Computed values

compound  symmetry  case  observed  functional  remark  result
fcc La  Fm-3m  -  -  DFT-PBEsol  -  electronic density of states near the Fermi level (within about 0.4 eV) 1.640 states/eV per atom
rhombohedral PbPdF<sub>6</sub>  R-3, rhombohedral  -2% biaxial strain parallel to (0001)  -  HSE12s+SOC  doubtful: it relaxed to a cell whose proportions differ from the given one's by over 8%  lowest zone-center optical phonon frequency (negative if imaginary) 49.35 1/cm
rock-salt NaCl  Fm-3m  -  volume 22.42 Å³/atom (295 K, diffraction)  DFT-PBEsol  -  volume per atom 22.1 Å³/atom
VFeSb  P63/mmc  -3% uniaxial strain along [1-100]  -  DFT-PBEsol  -  volume per atom 14.0 Å³/atom
rhombohedral In<sub>4</sub>GaAsBi<sub>4</sub>  R3m, rhombohedral  -  -  BEEF-vdW  -  electronic density of states near the Fermi level (within about 0.2 eV) 0.116 states/eV per atom
half-Heusler TiIrAs  F-43m  -  -  PBE0  -  computed band-gap energy 2.21 eV
tetragonal ZnCuAgSiSe<sub>4</sub>  I-4, tetragonal  +0.5% biaxial strain parallel to (100)  -  DFT-r2SCAN  -  E(ε) − E(0) 0.251 meV/atom; ⟨σ<sub>∥</sub>⟩ (tension positive) 0.349 GPa
monoclinic ThAg<sub>2</sub>Rb<sub>2</sub>O<sub>4</sub>  C2/m, monoclinic  -  -  DFT-r2SCAN  -  electron band mass 0.61 m₀